{"compound": "CsCuTe", "space_group": "P-6m2", "method": "PBEsol", "bulk elastic modulus [GPa]": 32}
{"compound": "low quartz (SiO2)", "system": "4.5 GPa", "method": "r2SCAN", "volume per atom [Å^3/atom]": 11.5, "experiment": "SiO2 (P3221) at ambient pressure: volume = 12.56 Å³/atom (diffraction)"}
{"compound": "Hf3S4Te2", "space_group": "C2/m, no. 12", "system": "+1% biaxial strain parallel to (100)", "method": "HSE06+D3(BJ)", "average DOS within approximately ±0.2 eV of the Fermi level [states/eV per atom]": 0.049, "energy difference ΔE with respect to the unstrained lattice [meV atom⁻¹]": 1.157, "avg. in-plane stress (+ = tension) [GPa]": 0.772}
{"compound": "bridgmanite (MgSiO3)", "method": "r2SCAN+rVV10", "volume per atom [Å^3/atom]": 8.1, "experiment": "volume = 8.13 Å³/atom (diffraction)"}
{"compound": "AlHf2", "space_group": "I4/mcm, no. 140", "system": "lattice fixed to that of Hf2Si", "method": "r2SCAN", "average DOS within approximately ±0.2 eV of the Fermi level [states/eV per atom]": 0.866}
{"compound": "Sm2Rh6BC", "space_group": "Fm-3m", "method": "MACE-MPA-0 (machine-learned potential)", "ΔHf [eV per atom]": -0.64}
{"compound": "BaY2O2", "space_group": "I4/mmm", "method": "HISS", "volume per atom [Å^3/atom]": 29.1}
{"compound": "Al3Ag2La", "space_group": "P6/mmm, no. 191", "system": "lattice fixed to that of LaPd2Al3", "method": "PBEsol", "300 K lattice-scattering resistivity in the basal plane [μΩ-cm]": 16.07, "c-axis electron-phonon resistivity at 300 K [μΩ-cm]": 16.81, "λep": 0.279, "electron mean free path λ (300 K) [nm]": 12.78}
{"compound": "Zn8Ni", "space_group": "I4/mmm, no. 139", "method": "HSE03", "calculated band gap Eg [eV]": 0.00}
{"compound": "Ga2In3P4As", "space_group": "Imm2, no. 44", "system": "-1.5% biaxial strain parallel to (001)", "method": "r2SCAN", "energy difference ΔE with respect to the unstrained lattice [meV atom⁻¹]": 3.734, "avg. in-plane stress (+ = tension) [GPa]": -1.694}
{"compound": "NbGaO4", "space_group": "I-4, no. 82", "method": "HSE06", "calculated band gap Eg [eV]": 6.55}
{"compound": "CdZr4", "space_group": "I4/mmm, no. 139", "method": "PBEsol", "c33 [GPa]": 134.8, "c44 [GPa]": 56.03, "isotropically averaged Drude plasma energy [eV]": 3.727, "unscreened plasma frequency along c [eV]": 3.096, "⟨ρλ⟩ (orientational average) [10⁻¹⁶ Ω m²]": 13.82, "product of resistivity and electron mean free path in the ab plane [10⁻¹⁶ Ω m²]": 11.63}